Simulation summary

huntite C<sub>4</sub>CaMg<sub>3</sub>O<sub>12</sub> by DFT-r2SCAN → highest phonon frequency 1622 cm-1, highest longitudinal phonon frequency at gamma 1622 cm-1, mean phonon frequency 584 cm-1, Debye temperature of the mean phonon frequency 1120 K, widest phonon gap 285 cm-1, zero point energy 108.5 meV/atom
In<sub>3</sub>Te<sub>8</sub>TiY<sub>3</sub> [R-3m] by r2SCAN+rVV10 → highest phonon frequency 222 cm-1, mean phonon frequency 100 cm-1, Debye temperature of the mean phonon frequency 193 K, widest phonon gap 7 cm-1, zero point energy 18.7 meV/atom, isochoric specific heat at 298 K 0.218 J/(g K)
Cu<sub>4</sub>HfS<sub>4</sub> [I-42m] by DFT-r2SCAN → highest phonon frequency 423 cm-1, mean phonon frequency 181 cm-1, Debye temperature of the mean phonon frequency 347 K, widest phonon gap 157 cm-1, zero point energy 33.7 meV/atom, isochoric specific heat at 298 K 0.369 J/(g K)
BaNb<sub>4</sub>O<sub>6</sub> [P4/mmm] by DFT-r2SCAN (remark: may be too low, without LO-TO splitting) → highest phonon frequency 633 cm-1
Ba<sub>2</sub>Cd<sub>2</sub>Cu<sub>2</sub>S<sub>5</sub> [C2/m] by DFT-r2SCAN → highest phonon frequency 306 cm-1, highest longitudinal phonon frequency at gamma 306 cm-1, mean phonon frequency 153 cm-1, Debye temperature of the mean phonon frequency 294 K, widest phonon gap 23 cm-1, zero point energy 28.5 meV/atom
Al<sub>2</sub>FeO<sub>4</sub> [I4<sub>1</sub>/amd] by r2SCAN+U → highest phonon frequency 803 cm-1, highest longitudinal phonon frequency at gamma 801 cm-1, mean phonon frequency 440 cm-1, Debye temperature of the mean phonon frequency 843 K, widest phonon gap 0 cm-1, zero point energy 81.8 meV/atom; vs measured: Al2FeO4 (spinel, Fd-3m): Debye temperature 694.3 K (298 K, from elastic constants, ultrasonic pulse)
BiIrO<sub>8</sub>Y<sub>2</sub> [Cmmm] by DFT-r2SCAN → highest phonon frequency 757 cm-1, mean phonon frequency 334 cm-1, Debye temperature of the mean phonon frequency 642 K, widest phonon gap 0 cm-1, zero point energy 62.2 meV/atom, isochoric specific heat at 298 K 0.333 J/(g K)
Ge<sub>2</sub>Sb<sub>2</sub>Se<sub>5</sub> [P-3m1] by r2SCAN+rVV10 (remark: may be too low, without LO-TO splitting) → highest phonon frequency 227 cm-1
MnS<sub>6</sub>Ti<sub>2</sub> [C2/m] by r2SCAN+rVV10 (remark: has imaginary modes; may be too low, without LO-TO splitting) → highest phonon frequency 393 cm-1
NPt<sub>2</sub>Zr<sub>4</sub> [Fd-3m] by DFT-r2SCAN → highest phonon frequency 474 cm-1, mean phonon frequency 189 cm-1, Debye temperature of the mean phonon frequency 363 K, widest phonon gap 156 cm-1, zero point energy 35.2 meV/atom, isochoric specific heat at 298 K 0.208 J/(g K)
enstatite (MgO<sub>3</sub>Si) by DFT-r2SCAN → highest phonon frequency 1153 cm-1, highest longitudinal phonon frequency at gamma 1153 cm-1, mean phonon frequency 499 cm-1, Debye temperature of the mean phonon frequency 958 K, widest phonon gap 100 cm-1, zero point energy 92.8 meV/atom; vs measured: Debye temperature 732 K (single crystal, from elastic constants, mean sound speed from measured single-crystal elastic constants)
As<sub>3</sub>Hf<sub>2</sub>KO<sub>12</sub> [R-3c] by DFT-r2SCAN (remark: has imaginary modes) → highest phonon frequency 1027 cm-1, highest longitudinal phonon frequency at gamma 1027 cm-1
Pt(NO3)2 [P21/c] by r2SCAN+rVV10 → highest phonon frequency 1593 cm-1, highest longitudinal phonon frequency at gamma 1589 cm-1, mean phonon frequency 574 cm-1, Debye temperature of the mean phonon frequency 1100 K, widest phonon gap 268 cm-1, zero point energy 106.7 meV/atom
PrB3O6 [C2/c] by DFT-r2SCAN → highest phonon frequency 1566 cm-1, highest longitudinal phonon frequency at gamma 1566 cm-1, mean phonon frequency 601 cm-1, Debye temperature of the mean phonon frequency 1154 K, widest phonon gap 43 cm-1, zero point energy 111.9 meV/atom
rock salt CdO by DFT-r2SCAN (remark: may be too low, without LO-TO splitting) → highest phonon frequency 478 cm-1
O<sub>12</sub>Sb<sub>5</sub>Y<sub>3</sub> [I-43m] by DFT-r2SCAN → highest phonon frequency 713 cm-1, highest longitudinal phonon frequency at gamma 702 cm-1, mean phonon frequency 313 cm-1, Debye temperature of the mean phonon frequency 601 K, widest phonon gap 17 cm-1, zero point energy 58.2 meV/atom
Gd<sub>2</sub>O<sub>4</sub>Sr [Pnma] by DFT-r2SCAN → highest phonon frequency 604 cm-1, mean phonon frequency 261 cm-1, Debye temperature of the mean phonon frequency 501 K, widest phonon gap 45 cm-1, zero point energy 48.6 meV/atom, isochoric specific heat at 298 K 0.321 J/(g K)
GaO<sub>8</sub>V<sub>3</sub>Zn<sub>2</sub> [R-3] by r2SCAN+U → highest phonon frequency 704 cm-1, highest longitudinal phonon frequency at gamma 684 cm-1, mean phonon frequency 377 cm-1, Debye temperature of the mean phonon frequency 723 K, widest phonon gap 0 cm-1, zero point energy 70.1 meV/atom
ordered Hg<sub>0.2</sub>Cd<sub>0.8</sub>O [C2/m] by DFT-r2SCAN (remark: may be too low, without LO-TO splitting) → highest phonon frequency 456 cm-1
AgBa<sub>2</sub>Bi [Fm-3m] by r2SCAN+rVV10 → highest phonon frequency 105 cm-1, highest longitudinal phonon frequency at gamma 101 cm-1, mean phonon frequency 63 cm-1, Debye temperature of the mean phonon frequency 121 K, widest phonon gap 0 cm-1, zero point energy 11.8 meV/atom
YMgNi4 [F-43m] by DFT-r2SCAN → highest phonon frequency 298 cm-1, mean phonon frequency 188 cm-1, Debye temperature of the mean phonon frequency 360 K, widest phonon gap 14 cm-1, zero point energy 34.9 meV/atom, isochoric specific heat at 298 K 0.400 J/(g K)
B82-AlZr<sub>2</sub> [P6<sub>3</sub>/mmc] by DFT-r2SCAN → highest phonon frequency 304 cm-1, mean phonon frequency 182 cm-1, Debye temperature of the mean phonon frequency 349 K, widest phonon gap 54 cm-1, zero point energy 33.9 meV/atom, isochoric specific heat at 298 K 0.332 J/(g K)
BaAlF6 [R-3m] by DFT-r2SCAN (remark: may be too low, without LO-TO splitting) → highest phonon frequency 588 cm-1
LuMoO4Cl [P-1] by DFT-r2SCAN → highest phonon frequency 998 cm-1, highest longitudinal phonon frequency at gamma 998 cm-1, mean phonon frequency 335 cm-1, Debye temperature of the mean phonon frequency 643 K, widest phonon gap 286 cm-1, zero point energy 62.4 meV/atom